Calculated properties

* zircon-type ZrSiO4: r²SCAN lattice thermal conductivity along the a axis at 300 K from the Boltzmann transport equation with r2SCAN 20.20 W/m·K, lattice thermal cond. κ_latt ∥ b (T = 300 K, r2SCAN, Boltzmann eq.) 20.20 W/m·K, lattice thermal conductivity along the c axis at 300 K (BTE, r2SCAN) 24.16 W/m·K, mean free path above which phonons carry half of the heat at 300 K (Boltzmann transport, r²SCAN) 54.7 nm, average LTC at 300 K excluding isotope scattering, from r2SCAN Boltzmann transport calculations 21.94 W/m·K, τ_4ph⁻¹/τ_tot⁻¹ for heat-carrying modes (r2SCAN-BTE, T = 300 K) 4.0 % [measured: thermal conductivity = 0.0401 W/(cm K) (zircon, single crystal, in the basal plane, 318.7 K, natural crystal with some impurity), thermal conductivity = 4.05 W/(m K) (zircon, single crystal, along c, 311 K, natural mineral, high vacuum apparatus)]
* ZnCuTmS3 in R3m: r²SCAN+rVV10 lattice thermal conductivity along the a axis at 300 K from the Boltzmann transport equation with r2SCAN 7.07 W/m·K, lattice thermal cond. κ_latt ∥ b (T = 300 K, r2SCAN, Boltzmann eq.) 7.07 W/m·K, lattice thermal conductivity along the c axis at 300 K (BTE, r2SCAN) 4.12 W/m·K, mean free path above which phonons carry half of the heat at 300 K (Boltzmann transport, r²SCAN) 78.6 nm, average LTC at 300 K excluding isotope scattering, from r2SCAN Boltzmann transport calculations 6.15 W/m·K, τ_4ph⁻¹/τ_tot⁻¹ for heat-carrying modes (r2SCAN-BTE, T = 300 K) 14.0 %
* PZT 25/75 in I4mm: r²SCAN lattice thermal conductivity along the a axis at 300 K from the Boltzmann transport equation with r2SCAN 2.37 W/m·K, lattice thermal cond. κ_latt ∥ b (T = 300 K, r2SCAN, Boltzmann eq.) 2.37 W/m·K, lattice thermal conductivity along the c axis at 300 K (BTE, r2SCAN) 1.43 W/m·K, mean free path above which phonons carry half of the heat at 300 K (Boltzmann transport, r²SCAN) 5.3 nm, average LTC at 300 K excluding isotope scattering, from r2SCAN Boltzmann transport calculations 2.06 W/m·K, τ_4ph⁻¹/τ_tot⁻¹ for heat-carrying modes (r2SCAN-BTE, T = 300 K) 24.0 %
* Ra2HgSn in Amm2: r²SCAN (remark: without scattering by electrons; metallic, and in good metals electrons carry most of the heat; the lattice part leaves out scattering by electrons, so may be too high) lattice thermal conductivity along the a axis at 300 K from the Boltzmann transport equation with r2SCAN 0.73 W/m·K, lattice thermal cond. κ_latt ∥ b (T = 300 K, r2SCAN, Boltzmann eq.) 0.84 W/m·K, lattice thermal conductivity along the c axis at 300 K (BTE, r2SCAN) 0.61 W/m·K, average LTC at 300 K excluding isotope scattering, from r2SCAN Boltzmann transport calculations 0.72 W/m·K, r2SCAN-BTE phonon thermal conductivity at 300 K, maximised over all directions 0.84 W/m·K
* patrónite (vanadium tetrasulfide): r²SCAN+rVV10 (remark: without scattering by spins) lattice thermal conductivity along the a axis at 300 K from the Boltzmann transport equation with r2SCAN 13.65 W/m·K, lattice thermal cond. κ_latt ∥ b (T = 300 K, r2SCAN, Boltzmann eq.) 1.04 W/m·K, lattice thermal conductivity along the c axis at 300 K (BTE, r2SCAN) 1.80 W/m·K, average LTC at 300 K excluding isotope scattering, from r2SCAN Boltzmann transport calculations 6.93 W/m·K, r2SCAN-BTE phonon thermal conductivity at 300 K, maximised over all directions 18.47 W/m·K
* CrVO4H2 in Pmn21: r²SCAN+rVV10 (remark: without scattering by spins) lattice thermal conductivity along the a axis at 300 K from the Boltzmann transport equation with r2SCAN 20.14 W/m·K, lattice thermal cond. κ_latt ∥ b (T = 300 K, r2SCAN, Boltzmann eq.) 14.12 W/m·K, lattice thermal conductivity along the c axis at 300 K (BTE, r2SCAN) 11.64 W/m·K, average LTC at 300 K excluding isotope scattering, from r2SCAN Boltzmann transport calculations 15.37 W/m·K, r2SCAN-BTE phonon thermal conductivity at 300 K, maximised over all directions 20.14 W/m·K
* Al3InAs4 in I-42m: r²SCAN+rVV10 lattice thermal conductivity along the a axis at 300 K from the Boltzmann transport equation with r2SCAN 25.78 W/m·K, lattice thermal cond. κ_latt ∥ b (T = 300 K, r2SCAN, Boltzmann eq.) 25.78 W/m·K, lattice thermal conductivity along the c axis at 300 K (BTE, r2SCAN) 19.15 W/m·K, mean free path above which phonons carry half of the heat at 300 K (Boltzmann transport, r²SCAN) 345.8 nm, average LTC at 300 K excluding isotope scattering, from r2SCAN Boltzmann transport calculations 23.63 W/m·K, τ_4ph⁻¹/τ_tot⁻¹ for heat-carrying modes (r2SCAN-BTE, T = 300 K) 12.9 %
* Ti3Hf2GeO12 in Pc: r²SCAN lattice thermal conductivity along the a axis at 300 K from the Boltzmann transport equation with r2SCAN 2.16 W/m·K, lattice thermal cond. κ_latt ∥ b (T = 300 K, r2SCAN, Boltzmann eq.) 3.42 W/m·K, lattice thermal conductivity along the c axis at 300 K (BTE, r2SCAN) 2.35 W/m·K, mean free path above which phonons carry half of the heat at 300 K (Boltzmann transport, r²SCAN) 12.7 nm, average LTC at 300 K excluding isotope scattering, from r2SCAN Boltzmann transport calculations 2.65 W/m·K, τ_4ph⁻¹/τ_tot⁻¹ for heat-carrying modes (r2SCAN-BTE, T = 300 K) 7.0 %
* FeCa6N5 in R3c: r²SCAN (remark: without scattering by electrons or spins; metallic, and in good metals electrons carry most of the heat; the lattice part leaves out scattering by electrons, so may be too high) lattice thermal conductivity along the a axis at 300 K from the Boltzmann transport equation with r2SCAN 1.57 W/m·K, lattice thermal cond. κ_latt ∥ b (T = 300 K, r2SCAN, Boltzmann eq.) 1.57 W/m·K, lattice thermal conductivity along the c axis at 300 K (BTE, r2SCAN) 1.61 W/m·K, average LTC at 300 K excluding isotope scattering, from r2SCAN Boltzmann transport calculations 1.59 W/m·K, r2SCAN-BTE phonon thermal conductivity at 300 K, maximised over all directions 1.61 W/m·K
* MoLiO2 in P-1: r²SCAN lattice thermal conductivity along the a axis at 300 K from the Boltzmann transport equation with r2SCAN 16.80 W/m·K, lattice thermal cond. κ_latt ∥ b (T = 300 K, r2SCAN, Boltzmann eq.) 15.36 W/m·K, lattice thermal conductivity along the c axis at 300 K (BTE, r2SCAN) 6.31 W/m·K, mean free path above which phonons carry half of the heat at 300 K (Boltzmann transport, r²SCAN) 29.7 nm, average LTC at 300 K excluding isotope scattering, from r2SCAN Boltzmann transport calculations 12.92 W/m·K, τ_4ph⁻¹/τ_tot⁻¹ for heat-carrying modes (r2SCAN-BTE, T = 300 K) 6.0 %
* VGa3O7 in R3m: r²SCAN lattice thermal conductivity along the a axis at 300 K from the Boltzmann transport equation with r2SCAN 4.24 W/m·K, lattice thermal cond. κ_latt ∥ b (T = 300 K, r2SCAN, Boltzmann eq.) 4.24 W/m·K, lattice thermal conductivity along the c axis at 300 K (BTE, r2SCAN) 3.92 W/m·K, mean free path above which phonons carry half of the heat at 300 K (Boltzmann transport, r²SCAN) 22.1 nm, average LTC at 300 K excluding isotope scattering, from r2SCAN Boltzmann transport calculations 4.15 W/m·K, τ_4ph⁻¹/τ_tot⁻¹ for heat-carrying modes (r2SCAN-BTE, T = 300 K) 29.8 %
* scheelite-type strontium molybdate in I41/a: r²SCAN lattice thermal conductivity along the a axis at 300 K from the Boltzmann transport equation with r2SCAN 3.89 W/m·K, lattice thermal cond. κ_latt ∥ b (T = 300 K, r2SCAN, Boltzmann eq.) 3.89 W/m·K, lattice thermal conductivity along the c axis at 300 K (BTE, r2SCAN) 3.32 W/m·K, mean free path above which phonons carry half of the heat at 300 K (Boltzmann transport, r²SCAN) 16.6 nm, average LTC at 300 K excluding isotope scattering, from r2SCAN Boltzmann transport calculations 3.75 W/m·K, τ_4ph⁻¹/τ_tot⁻¹ for heat-carrying modes (r2SCAN-BTE, T = 300 K) 7.7 % [measured: thermal conductivity = 4.2 W/(m K) (in the basal plane, 300 K), thermal conductivity = 4.2 W/(m K) (tetragonal, single crystal, along c, 300 K)]
* PdAg2O3 in P63cm: r²SCAN lattice thermal conductivity along the a axis at 300 K from the Boltzmann transport equation with r2SCAN 3.00 W/m·K, lattice thermal cond. κ_latt ∥ b (T = 300 K, r2SCAN, Boltzmann eq.) 3.00 W/m·K, lattice thermal conductivity along the c axis at 300 K (BTE, r2SCAN) 3.37 W/m·K, mean free path above which phonons carry half of the heat at 300 K (Boltzmann transport, r²SCAN) 8.3 nm, average LTC at 300 K excluding isotope scattering, from r2SCAN Boltzmann transport calculations 3.23 W/m·K, τ_4ph⁻¹/τ_tot⁻¹ for heat-carrying modes (r2SCAN-BTE, T = 300 K) 12.9 %
* AuInSiTe4 in C2: r²SCAN+rVV10 lattice thermal conductivity along the a axis at 300 K from the Boltzmann transport equation with r2SCAN 0.73 W/m·K, lattice thermal cond. κ_latt ∥ b (T = 300 K, r2SCAN, Boltzmann eq.) 1.67 W/m·K, lattice thermal conductivity along the c axis at 300 K (BTE, r2SCAN) 0.94 W/m·K, mean free path above which phonons carry half of the heat at 300 K (Boltzmann transport, r²SCAN) 15.1 nm, average LTC at 300 K excluding isotope scattering, from r2SCAN Boltzmann transport calculations 1.03 W/m·K, τ_4ph⁻¹/τ_tot⁻¹ for heat-carrying modes (r2SCAN-BTE, T = 300 K) 15.1 %
* AlInO3 in R3c: r²SCAN lattice thermal conductivity along the a axis at 300 K from the Boltzmann transport equation with r2SCAN 12.32 W/m·K, lattice thermal cond. κ_latt ∥ b (T = 300 K, r2SCAN, Boltzmann eq.) 12.32 W/m·K, lattice thermal conductivity along the c axis at 300 K (BTE, r2SCAN) 13.06 W/m·K, mean free path above which phonons carry half of the heat at 300 K (Boltzmann transport, r²SCAN) 91.2 nm, average LTC at 300 K excluding isotope scattering, from r2SCAN Boltzmann transport calculations 12.58 W/m·K, τ_4ph⁻¹/τ_tot⁻¹ for heat-carrying modes (r2SCAN-BTE, T = 300 K) 3.0 %
* In3CuP2Te2 in P-4m2: r²SCAN+rVV10 lattice thermal conductivity along the a axis at 300 K from the Boltzmann transport equation with r2SCAN 12.46 W/m·K, lattice thermal cond. κ_latt ∥ b (T = 300 K, r2SCAN, Boltzmann eq.) 12.46 W/m·K, lattice thermal conductivity along the c axis at 300 K (BTE, r2SCAN) 7.88 W/m·K, mean free path above which phonons carry half of the heat at 300 K (Boltzmann transport, r²SCAN) 102.4 nm, average LTC at 300 K excluding isotope scattering, from r2SCAN Boltzmann transport calculations 11.08 W/m·K, τ_4ph⁻¹/τ_tot⁻¹ for heat-carrying modes (r2SCAN-BTE, T = 300 K) 19.0 %
* zinc germanium nitride in Pna21: r²SCAN lattice thermal conductivity along the a axis at 300 K from the Boltzmann transport equation with r2SCAN 55.05 W/m·K, lattice thermal cond. κ_latt ∥ b (T = 300 K, r2SCAN, Boltzmann eq.) 52.36 W/m·K, lattice thermal conductivity along the c axis at 300 K (BTE, r2SCAN) 65.48 W/m·K, mean free path above which phonons carry half of the heat at 300 K (Boltzmann transport, r²SCAN) 490.2 nm, average LTC at 300 K excluding isotope scattering, from r2SCAN Boltzmann transport calculations 62.29 W/m·K, τ_4ph⁻¹/τ_tot⁻¹ for heat-carrying modes (r2SCAN-BTE, T = 300 K) 3.7 %
* Ge3SiO8 in P32: r²SCAN lattice thermal conductivity along the a axis at 300 K from the Boltzmann transport equation with r2SCAN 3.37 W/m·K, lattice thermal cond. κ_latt ∥ b (T = 300 K, r2SCAN, Boltzmann eq.) 3.37 W/m·K, lattice thermal conductivity along the c axis at 300 K (BTE, r2SCAN) 7.67 W/m·K, mean free path above which phonons carry half of the heat at 300 K (Boltzmann transport, r²SCAN) 65.3 nm, average LTC at 300 K excluding isotope scattering, from r2SCAN Boltzmann transport calculations 4.84 W/m·K, τ_4ph⁻¹/τ_tot⁻¹ for heat-carrying modes (r2SCAN-BTE, T = 300 K) 22.8 %
* TaMgLaSrO6 in Pc: r²SCAN lattice thermal conductivity along the a axis at 300 K from the Boltzmann transport equation with r2SCAN 3.70 W/m·K, lattice thermal cond. κ_latt ∥ b (T = 300 K, r2SCAN, Boltzmann eq.) 3.15 W/m·K, lattice thermal conductivity along the c axis at 300 K (BTE, r2SCAN) 3.58 W/m·K, mean free path above which phonons carry half of the heat at 300 K (Boltzmann transport, r²SCAN) 67.2 nm, average LTC at 300 K excluding isotope scattering, from r2SCAN Boltzmann transport calculations 3.51 W/m·K, τ_4ph⁻¹/τ_tot⁻¹ for heat-carrying modes (r2SCAN-BTE, T = 300 K) 5.8 %
* potassium aurate in Cmce: r²SCAN lattice thermal conductivity along the a axis at 300 K from the Boltzmann transport equation with r2SCAN 3.99 W/m·K, lattice thermal cond. κ_latt ∥ b (T = 300 K, r2SCAN, Boltzmann eq.) 1.64 W/m·K, lattice thermal conductivity along the c axis at 300 K (BTE, r2SCAN) 2.25 W/m·K, mean free path above which phonons carry half of the heat at 300 K (Boltzmann transport, r²SCAN) 22.6 nm, average LTC at 300 K excluding isotope scattering, from r2SCAN Boltzmann transport calculations 2.63 W/m·K, τ_4ph⁻¹/τ_tot⁻¹ for heat-carrying modes (r2SCAN-BTE, T = 300 K) 13.7 %
* Al2Ga2Au3CuTe8 in P2: r²SCAN lattice thermal conductivity along the a axis at 300 K from the Boltzmann transport equation with r2SCAN 0.41 W/m·K, lattice thermal cond. κ_latt ∥ b (T = 300 K, r2SCAN, Boltzmann eq.) 0.37 W/m·K, lattice thermal conductivity along the c axis at 300 K (BTE, r2SCAN) 0.42 W/m·K, mean free path above which phonons carry half of the heat at 300 K (Boltzmann transport, r²SCAN) 5.9 nm, average LTC at 300 K excluding isotope scattering, from r2SCAN Boltzmann transport calculations 0.40 W/m·K, τ_4ph⁻¹/τ_tot⁻¹ for heat-carrying modes (r2SCAN-BTE, T = 300 K) 28.3 %
* Rb2CuPd2S4 in Fmmm: r²SCAN+rVV10 (remark: without scattering by spins) lattice thermal conductivity along the a axis at 300 K from the Boltzmann transport equation with r2SCAN 2.12 W/m·K, lattice thermal cond. κ_latt ∥ b (T = 300 K, r2SCAN, Boltzmann eq.) 1.32 W/m·K, lattice thermal conductivity along the c axis at 300 K (BTE, r2SCAN) 0.49 W/m·K, average LTC at 300 K excluding isotope scattering, from r2SCAN Boltzmann transport calculations 1.33 W/m·K, r2SCAN-BTE phonon thermal conductivity at 300 K, maximised over all directions 2.12 W/m·K
* arsenic dioxide in Pnma: r²SCAN+rVV10 lattice thermal conductivity along the a axis at 300 K from the Boltzmann transport equation with r2SCAN 1.83 W/m·K, lattice thermal cond. κ_latt ∥ b (T = 300 K, r2SCAN, Boltzmann eq.) 4.12 W/m·K, lattice thermal conductivity along the c axis at 300 K (BTE, r2SCAN) 1.97 W/m·K, mean free path above which phonons carry half of the heat at 300 K (Boltzmann transport, r²SCAN) 9.6 nm, average LTC at 300 K excluding isotope scattering, from r2SCAN Boltzmann transport calculations 2.65 W/m·K, τ_4ph⁻¹/τ_tot⁻¹ for heat-carrying modes (r2SCAN-BTE, T = 300 K) 16.5 %
* ZnGa2GeN4 in Pmn21: r²SCAN lattice thermal conductivity along the a axis at 300 K from the Boltzmann transport equation with r2SCAN 89.44 W/m·K, lattice thermal cond. κ_latt ∥ b (T = 300 K, r2SCAN, Boltzmann eq.) 92.52 W/m·K, lattice thermal conductivity along the c axis at 300 K (BTE, r2SCAN) 97.24 W/m·K, mean free path above which phonons carry half of the heat at 300 K (Boltzmann transport, r²SCAN) 583.6 nm, average LTC at 300 K excluding isotope scattering, from r2SCAN Boltzmann transport calculations 101.65 W/m·K, τ_4ph⁻¹/τ_tot⁻¹ for heat-carrying modes (r2SCAN-BTE, T = 300 K) 3.7 %